Simulation summary

formula  space group  case  experimental value  theory  result
Ag3BiSe4  P-43m  -  -  SevenNet-l3i5 (machine-learned potential)  bulk modulus K 39 GPa
Li3N  Pm-3m  -2% uniaxial strain along [001]  unstrained Li3N (P6/mmm): volume = 11.36 Å³/atom (diffraction)  WC  cell volume per atom 14.5 Å^3/atom
TaTiNb4Si4  P4/m  -  -  r2SCAN  D(E) averaged from about 0.4 eV below to about 0.4 eV above E_F 0.471 states/eV per atom
HfSnPtSe6  R3  (0001) in-plane biaxial strain of +2.4%, no out-of-plane cell relaxation  -  HSE06+D3(BJ)  computed energy band gap 0.95 eV